Computed values

According to PET-OMat-S (machine-learned potential), ordered HgS0.5Te0.5 in #156 (+2% uniaxial strain along [0001]) (remark: without LO-TO splitting) has an ω_max(Γ) of 216 cm⁻¹. At the PET-OMAD-S (machine-learned potential) level, rhombohedral Al4C3 (-1% uniaxial strain along [0001]) shows a strain energy E_s of 1.279 meV per atom and an axial stress under uniaxial loading (tensile positive) of -3.526 GPa. At the PBE level, CuNbO3 in R3c shows a volume per atom of 11.4 Å³/atom. Experiment gives CuNbO3 (C2/m) a volume of 13.54 Å³/atom (diffraction). According to PBEsol, InGa2ScN4 in P3m1 (+0.5% uniaxial strain along [0001]) has a length of lattice vector a of 3.339 Å, a lattice constant c of 10.87 Å, a crystal density of 5.622 g/cm3, a mean nearest-neighbor separation of 2.001 Å, a shortest Ga–neighbor distance in the first coordination shell of 1.939 Å and a d_max from Ga to its first coordination shell of 2.018 Å. According to RPBE, rhombohedral Sb (+1% biaxial strain in the (0001) plane, other dimensions held) (remark: doubtful: the k-mesh, or the interpolation on it, may be too coarse) has a density of states N(E) averaged over approximately E_F ± 0.2 eV of 0.061 states/eV per atom. According to PET-MAD-S 1.6 (machine-learned potential), ordered TiSi0.5Ge0.5 in #12 (+2% biaxial strain in the (001) plane) has a strain energy E_s of 8.136 meV per atom and a ⟨σ_∥⟩ (tension positive) of 4.161 GPa. At the PBE+D3(BJ) level, a two-dimensional (2D) nanosheet of As shows an average in-plane Young's modulus of the sheet of 36.94 N/m. According to PBE, Y3CdAlS7 in #173 (+0.75% biaxial strain in the (0001) plane) has an effective mass of electrons of 0.57 m_0. At the SevenNet-0 (machine-learned potential) level, Pd3Au2NiSn2 in Pmm2 shows an enthalpy of formation of -0.28 eV per atom. At the r2SCAN+D3(BJ)-ATM level, KCd4As3 in #166 shows a density of states N(E) averaged over approximately E_F ± 0.2 eV of 0.029 states/eV per atom. At the TPSS level, Ga4PbSi in #160 (+2% uniaxial strain along [0001], other dimensions held) shows a density of states N(E) averaged over approximately E_F ± 0.2 eV of 0.427 states/eV per atom. According to PET-OMat-S (machine-learned potential), MoCrSe6 in #225 (remark: without LO-TO splitting) has an ω_max(Γ) of 245 cm⁻¹. At the PBE level, ordered AlP0.5Sb0.5 in #115 shows a computed VBM–CBM gap of 0.61 eV. At the GFN1-xTB (tight binding) level, a two-dimensional (2D) nanosheet of WS2 (-1.5% biaxial strain in its plane) shows a computed VBM–CBM gap of 2.44 eV. According to PBE, InGaAl5As7 in #8 has a shortest Al–neighbor distance in the first coordination shell of 2.466 Å and a d_max from Al to its first coordination shell of 2.501 Å. At the PBEsol level, cubic Laves phase EuAl2 (remark: doubtful) shows a density of states N(E) averaged over approximately E_F ± 0.2 eV of 1.244 states/eV per atom and a spin polarization near E_F of 64.91 %.